DFT results

Q: What does r2SCAN meta-GGA give for tetragonal Pb2FeTaO6 in P4/mmm ((001) biaxial strain, ε = +1.6%) (remark: not the ground state; doubtful)?
A: The E(ε) − E(0) is 6.834 meV per atom and the direction-averaged in-plane stress σ_ip (positive for tension) is 5.213 GPa.

Task: estimate the DFT (PBEsol) result for tetragonal Pb2SnRuO6 in P4/mmm (under 12 GPa).
Answer: unit cell dimension a 5.605 Å, lattice constant c 3.850 Å, crystallographic density D_x 10.03 g/cm³, mean nearest-neighbor separation 2.103 Å and average Ru-site bond length (6 nearest neighbors) 1.943 Å

Task: estimate the r2SCAN+rVV10 result for tetragonal AuBr in P42/ncm.
Answer: effective mass of electrons 0.71 m_e

Q: What does DFT (PBEsol) give for PbSiGe2 in P-4m2 (P-4m2 order)?
A: The atomic volume is 26 Å3/atom.

Q: What does DFT (PBEsol) give for 1T-PdTe2 ((0001) biaxial strain, ε = -3%)?
A: The DOS within ~0.2 eV of E_F is 0.491 states/eV per atom, the E(ε) − E(0) is 16.75 meV per atom and the direction-averaged in-plane stress σ_ip (positive for tension) is -3.777 GPa.

Task: estimate the DFT (PBEsol) result for monoclinic HfSnS2Se2 in Cm ((001) biaxial strain, ε = +1.6%).
Answer: maximum first-shell S–neighbour separation r_max 2.716 Å and strain perpendicular to the (001) plane -0.898 %

Q: What does DFT (PBE) give for rhombohedral TeSO6 in R-3 (under 4.5 GPa)?
A: The atomic volume is 10 Å3/atom.

Q: What does mBJ give for tetragonal MgCr2O4 in I41/amd (under biaxial strain of +3% in the (001) plane, other dimensions fixed)?
A: The total magnetic moment per atom is 0.0 Bohr magnetons per atom.

Task: estimate the DFT (PBEsol) result for epsilon-FeSi.
Answer: bulk modulus B_0 240 GPa
Experiment gives it a bulk modulus of 173 GPa (B20, ultrasonic spectroscopy).

Task: estimate the DFT (PBE) result for ferroelectric LiTaO3 (uniaxially strained by -1.5% along [11-20]).
Answer: calculated energy band gap 3.8 eV
Experiment gives unstrained LiTaO3 (R3c) a band gap of 4.7 eV.

Q: What does DFT-LDA give for monoclinic TiPtTe4 in P2/m (under 6 GPa)?
A: The DOS within ~0.2 eV of E_F is 0.610 states/eV per atom and the max. atomic spin moment m_s is 0.000 Bohr magnetons.

Task: estimate the PW91 result for an isolated sheet of TiSnS4.
Answer: electron affinity 6.4 eV

Q: What does DFT (PBEsol) give for orthorhombic Co2NiCu2 in Immm?
A: The enthalpy of formation is 0.1 eV atom⁻¹.

Task: estimate the PET-OMat-S (machine-learned potential) result for MnWAl2 in P4/mmm.
Answer: atomic volume 15 Å3/atom

Q: What does DFT (PBE) give for Si7C in P3m1 (+1.6% uniaxial strain along [11-20])?
A: The mean transverse normal strain is -0.359 %.

Q: What does DFT (PBEsol) give for B2NP in R-3m?
A: The crystallographic density D_x is 3.634 g/cm³, the mean nearest-neighbor separation is 1.914 Å, the unit cell dimension a is 2.678 Å, the lattice constant c is 14.70 Å and the average B-site bond length (6 nearest neighbors) is 1.980 Å.

Task: estimate the PBE+D3(BJ) result for GeHg2SnO5 in P3m1.
Answer: atomic volume 15 Å3/atom

Task: estimate the DFT (PBEsol) result for orthorhombic In3GaBi4 in Pmm2.
Answer: unit cell dimension a 4.853 Å, unit-cell edge length b 9.671 Å, lattice constant c 4.827 Å, crystallographic density D_x 9.164 g/cm³, mean nearest-neighbor separation 3.066 Å and shortest Bi–neighbor distance in the first coordination shell 3.031 Å

Task: estimate the DFT (PBE) result for HfNiSi in F-43m.
Answer: effective mass of electrons 0.64 m_e

Task: estimate the DFT (PBE) result for Ti in P6/mmm (+3% biaxial strain in the (10-10) plane).
Answer: DOS within ~0.2 eV of E_F 1.036 states/eV per atom, E(ε) − E(0) 21.15 meV per atom and direction-averaged in-plane stress σ_ip (positive for tension) 6.217 GPa

Task: estimate the MACE-MPA-0 (machine-learned potential) result for alpha-cristobalite SiO2 in P41212.
Answer: atomic volume 16 Å3/atom
In the lab, it shows a volume of 14.27 Å³/atom (296 K, diffraction).

Task: estimate the DFT (PBE) result for hexagonal BaAgAs in P63/mmc (uniaxially strained by -0.75% along [0001]).
Answer: calculated energy band gap 0.0 eV

Q: What does DFT (PBE) give for rhombohedral ScZnInO4 in R3m?
A: The reciprocal of the direction-averaged inverse hole effective mass is 2.010 m_e.

Q: What does DFT-LDA give for orthorhombic WSn3S8 in Imm2 (remark: doubtful: it includes the strain energy of another functional's geometry)?
A: The enthalpy of formation is -0.4 eV atom⁻¹.

Task: estimate the DFT (PBEsol) result for Cd2SSe in P-4m2.
Answer: bulk modulus B_0 62 GPa

Q: What does PET-OMat-S+D3(BJ) (machine-learned potential) give for Al4TeSe2S in P3 (+1% biaxial strain in the (0001) plane)?
A: The E(ε) − E(0) is 1.630 meV per atom and the direction-averaged in-plane stress σ_ip (positive for tension) is 1.020 GPa.

Q: What does PBE+D3 give for α-SnO in P4/nmm ((001) biaxial strain, ε = +1.2%)?
A: The calculated energy band gap is 0.4 eV.
Experimentally, unstrained SnO (P4/nmm) has a band gap of 0.7 eV (indirect, optical absorption).

Q: What does PET-MAD-S 1.6 (machine-learned potential) give for orthorhombic CoNiGeSi in Pmc21 (uniaxially strained by +3% along [100])?
A: The atomic volume is 12 Å3/atom.

Task: estimate the HSEsol result for rhombohedral Sc2GaAlO6 in R3 ((0001) biaxial strain, ε = -3%).
Answer: calculated energy band gap 6.3 eV

Task: estimate the MACE-MPA-0 (machine-learned potential) result for SnAl2GeO6 in R3 (+1.2% biaxial strain in the (0001) plane).
Answer: E(ε) − E(0) 3.718 meV per atom and direction-averaged in-plane stress σ_ip (positive for tension) 4.589 GPa

Q: What does DFT (PBE) give for a sheet of MoSSe?
A: The unit cell dimension a is 3.249 Å, the mean nearest-neighbor separation is 2.458 Å, the height difference Δz between the highest and lowest atoms is 3.232 Å, the shortest S–neighbor distance in the first coordination shell is 2.419 Å and the maximum first-shell S–neighbour separation r_max is 2.419 Å.

Q: What does r2SCAN meta-GGA give for orthorhombic V2O5 in Pmmn?
A: The calculated minimum vertical band gap is 2.171 eV.
When V2O5 (Pmmn) is measured, the smallest direct gap is 2.3 eV (powder, diffuse reflectance).